formula & symmetry & theory & remark & result & experiment \\
\hline
W24HfO50 & #1 & r2SCAN+U & the magnetic order is undecided & largest local moment 0.90 Bohr magnetons; μ_0M 0.00 T; energy gain of the FM state over the most stable alternative spin configuration -97 meV per magnetic atom & - \\
Co3Mn & #123 & r2SCAN meta-GGA & - & largest local moment 3.45 Bohr magnetons; μ_0M 2.31 T; Fermi-level spin polarization magnitude 59 %; energy gain of the FM state over the most stable alternative spin configuration 135 meV per magnetic atom & Co0.75Mn0.25 (alloy, Fm-3m): ordered moment = 0.6 μB (for Co, average moment), saturation moment per atom = 0.5 μB (magnetisation) \\
CmTiO3 & #62 & r2SCAN meta-GGA & - & largest local moment 6.31 Bohr magnetons; μ_0M 1.16 T; Fermi-level spin polarization magnitude 100 % & - \\
SrGd3Ti4O12 & Pm & r2SCAN meta-GGA & - & largest local moment 6.83 Bohr magnetons; μ_0M 0.89 T; Fermi-level spin polarization magnitude 100 %; energy gain of the FM state over the most stable alternative spin configuration -22 meV per magnetic atom & - \\
MoRh2O6 & #136 & r2SCAN+U & - & largest local moment 0.68 Bohr magnetons; μ_0M 0.00 T; Fermi-level spin polarization magnitude 67 % & - \\
ScCa7As2 & #166 & r2SCAN meta-GGA & the magnetic order is undecided & largest local moment 0.07 Bohr magnetons; μ_0M 0.03 T; Fermi-level spin polarization magnitude 1 % & - \\
Mn3CrDy3CaB16 & #6 & r2SCAN meta-GGA & 4f moments left out & largest local moment 2.22 Bohr magnetons; μ_0M 0.00 T; Fermi-level spin polarization magnitude 0.00 % & - \\
RuSr3O5 & #123 & r2SCAN meta-GGA & the magnetic order is undecided & largest local moment 0.98 Bohr magnetons; μ_0M 0.00 T; Fermi-level spin polarization magnitude 0.00 %; energy gain of the FM state over the most stable alternative spin configuration -3 meV per magnetic atom & - \\
CuZnTa2O7 & Pca21 & r2SCAN+U & - & largest local moment 0.68 Bohr magnetons; μ_0M 0.00 T; energy gain of the FM state over the most stable alternative spin configuration -1 meV per magnetic atom & - \\
PtFeNaO4 & #26 & r2SCAN+U & - & largest local moment 3.97 Bohr magnetons; μ_0M 0.00 T; energy gain of the FM state over the most stable alternative spin configuration -4 meV per magnetic atom & - \\
NbMgBa2O6 & #225 & r2SCAN meta-GGA & - & largest local moment 0.17 Bohr magnetons; μ_0M 0.08 T; Fermi-level spin polarization magnitude 99 %; energy gain of the FM state over the most stable alternative spin configuration 8 meV per magnetic atom & - \\
WIrO6 & #148 & r2SCAN+U & - & largest local moment 0.63 Bohr magnetons; μ_0M 0.00 T; Fermi-level spin polarization magnitude 0.00 %; energy gain of the FM state over the most stable alternative spin configuration -82 meV per magnetic atom & - \\
Be4FeB & #160 & r2SCAN meta-GGA & - & largest local moment 1.48 Bohr magnetons; Fermi-level spin polarization magnitude 0.00 % & - \\
KCuCrO4F & Pna21 & r2SCAN meta-GGA & the magnetic order is undecided & largest local moment 0.73 Bohr magnetons; μ_0M 0.00 T; energy gain of the FM state over the most stable alternative spin configuration 0.0 meV per magnetic atom & - \\
ThGd2CaAs4 & #139 & r2SCAN meta-GGA & - & largest local moment 7.04 Bohr magnetons; μ_0M 0.00 T; Fermi-level spin polarization magnitude 0.00 %; energy gain of the FM state over the most stable alternative spin configuration -8 meV per magnetic atom & - \\
ULiN2 & #141 & r2SCAN meta-GGA & - & largest local moment 0.95 Bohr magnetons; μ_0M 0.00 T; energy gain of the FM state over the most stable alternative spin configuration -34 meV per magnetic atom & - \\
ZnW2V2Ti2 & #123 & r2SCAN meta-GGA & - & largest local moment 0.55 Bohr magnetons; μ_0M 0.00 T; Fermi-level spin polarization magnitude 0.00 %; energy gain of the FM state over the most stable alternative spin configuration -4.7 meV per magnetic atom & - \\
2H-NbTe2 & P63/mmc & r2SCAN+rVV10 & the magnetic order is undecided & largest local moment 0.59 Bohr magnetons; μ_0M 0.00 T; Fermi-level spin polarization magnitude 0.00 %; energy gain of the FM state over the most stable alternative spin configuration -1 meV per magnetic atom & - \\
Ni2HfTe2 & Pnma & r2SCAN meta-GGA & the magnetic order is undecided & largest local moment 0.20 Bohr magnetons; μ_0M 0.00 T; Fermi-level spin polarization magnitude 0.00 %; energy gain of the FM state over the most stable alternative spin configuration -3 meV per magnetic atom & - \\
MnCdMg14O16 & #123 & r2SCAN+U & - & largest local moment 4.17 Bohr magnetons; μ_0M 0.00 T; energy gain of the FM state over the most stable alternative spin configuration -25 meV per magnetic atom & - \\
Cu3Ti2Nb2O12 & Pn-3 & r2SCAN+U & - & largest local moment 0.69 Bohr magnetons; μ_0M 0.00 T; energy gain of the FM state over the most stable alternative spin configuration -4 meV per magnetic atom & - \\
SrYMgFeO6 & Pc & r2SCAN meta-GGA & - & largest local moment 2.36 Bohr magnetons; μ_0M 0.00 T; energy gain of the FM state over the most stable alternative spin configuration -11 meV per magnetic atom & - \\
Ni2Cs2O3 & #12 & r2SCAN meta-GGA & the magnetic order is undecided & largest local moment 1.29 Bohr magnetons; μ_0M 0.00 T & - \\
TaCoZn2 & Fm-3m & r2SCAN meta-GGA & - & largest local moment 1.60 Bohr magnetons; μ_0M 0.00 T; Fermi-level spin polarization magnitude 0.00 %; energy gain of the FM state over the most stable alternative spin configuration -107 meV per magnetic atom & - \\